r²SCAN+rVV10 gives PtS4Sn (P-3m1, no. 164) (temperature: 300) a κ_L along c at 300 K (r2SCAN-BTE) of 1.38 W/m-K.
DFT (r2SCAN) gives ThZr6Ni7In3PbBi3 (R3) a net magnetic moment μ of 0.00 μB per atom.
r²SCAN, Reuss's bound at 300 K gives GeHfO4 (I4_1/a, no. 88) a r2SCAN Reuss-averaged bulk modulus at 300 K of 227.1 GPa. When it is measured, the bulk modulus is 242 GPa (high-pressure angle-dispersive powder X-ray diffraction).
DFT-PBEsol predicts that BaNb6S8 (P-6) has an incompressibility of 120 GPa.
r²SCAN+rVV10 gives half-Heusler CdLiSb an average volume per atom of 24.5 A^3/atom.
DFT (r2SCAN) gives LuCuO2 (P63/mmc) a phononic thermal conductivity κ_ph parallel to the crystallographic a axis at 300 K from the BTE at the r2SCAN level of 17.83 W/m-K, a phonon thermal conductivity along b at 300 K from r²SCAN Boltzmann transport calculations of 17.83 W/m-K, a κ_L along c at 300 K (r2SCAN-BTE) of 23.91 W/m-K, a phonon mean free path at which the normalized cumulative κ_L reaches 0.5 (BTE with r2SCAN, T = 300 K) of 211.2 nm, an average lattice thermal conductivity κ_L at 300 K without isotope scattering (Boltzmann transport equation, r2SCAN) of 20.09 W/m-K and a 4ph scattering rate Γ_4ph normalised by the total rate for heat-carrying modes at 300 K (BTE with r2SCAN force constants) of 11.6 %.
hybrid DFT (HSE06) predicts that CO2-V has a calculated E_g^dir of 10.42 eV, a crystallographic density D_x of 3.23 g/cm3 and a ΔE vs. competing phases of 401 meV atom⁻¹. Experimentally, CO2 (dry ice, Pa-3) has a density of 1560 kg/m³.
r²SCAN+U gives H2Mg3O9V2 (P-3m1, no. 164) a formation energy from the elements of -2.44 eV per atom.